DFT results

DFT (PBE) run on Sc6CoTe2 (P-62m, hexagonal), under uniaxial strain of -1.5% in the [0001] direction, other dimensions fixed finished: electronic DOS in a window of about ±0.2 eV centered on the Fermi energy = 1.221 states/eV per atom
DFT (PBE) run on Ir11Ni (P-6m2, hexagonal), 6 GPa finished: electronic DOS in a window of about ±0.4 eV centered on the Fermi energy = 1.260 states/eV per atom
PET-OMat-S (machine-learned potential) run on Sr2Fe2OS2F2 (I4/mmm, tetragonal), uniaxial strain ε = -1% along [100] finished: E_strain = 0.632 meV atom⁻¹, uniaxial stress (tension positive) = -1.185 GPa
DFT (PBE) run on SrCaRu2O6 (P4/mmm) finished: cell parameter a = 5.585 angstrom, lattice parameter c = 3.942 angstrom, D_calc = 5.750 g/cm^3, mean nearest-neighbour (NN) spacing = 2.134 angstrom
hybrid DFT (HSE06) run on Hf2TiSnS8, sheet finished: calculated E_g (direct) = 1.547 eV
rev-vdW-DF2 run on orthorhombic germanium selenide, uniaxial strain ε = -0.75% along [001] finished: calculated E_gap = 0.57 eV; vs experiment: unstrained GeSe (Pnma): band gap = 1.2 eV (optical)
DFT-LDA run on HfSSe (P-6m2) (remark: doubtful: it includes the strain energy of another functional's geometry) finished: ΔH_f = -1.31 eV/atom
DFT (PBE) run on K3RbSeTe4 (R3m, rhombohedral) finished: cell parameter a = 10.39 angstrom, lattice parameter c = 12.53 angstrom, D_calc = 3.366 g/cm^3, mean nearest-neighbour (NN) spacing = 3.085 angstrom